Cd₄SSe₃ (Pmm2, no. 25) / r²SCAN / hole mass (harmonic mean over directions): 0.280 m_e
elemental gallium (Ga) (R3̄m, no. 166), (0001) in-plane biaxial strain of -2.25% / GGA-PBEsol / density of states within about 0.4 eV of the Fermi level: 0.261 states/eV per atom / mean in-plane stress, positive in tension: -2.789 GPa
C₁₀H₆O₂ (P1̄, no. 2) / r²SCAN+rVV10+SOC (remark: doubtful) / hole mass (harmonic mean over directions): 1.813 m_e
NbMoS4 (R3m), at 4.5 GPa / r²SCAN (remark: doubtful: the average over energy may be far from the value at the Fermi level itself, and can even change the other way) / density of states within about 0.2 eV of the Fermi level: 0.412 states/eV per atom
rock-salt InP (Fm-3m) / HSEsol / elastic constant C44: 38.86 GPa / Poisson's ratio (Hill average): 0.283 / longitudinal speed of sound in a polycrystal: 5.096 km/s / transverse speed of sound in a polycrystal: 2.802 km/s / elastic Debye temperature: 342.3 K [lab value: InP (F-43m): Poisson's ratio = 0.292 (isotropic average of measured elastic constants), longitudinal speed of sound = 4.99 km/s, transverse speed of sound = 3.08 km/s, Debye temperature = 322 K (referred to 0 K)]
AgSnBi (I4mm) / rev-vdW-DF2 / energy of formation: 0.0 eV per atom
In₂SbAs (P6̄m2, no. 187), at 1 gigapascals / r²SCAN-L / density of states within about 0.4 eV of the Fermi level: 0.442 states/eV per atom
W2V2STe7 (P3m1), +2% biaxial strain in the (0001) plane, other dimensions held / rev-vdW-DF2 / net moment: 0.1 μB per atom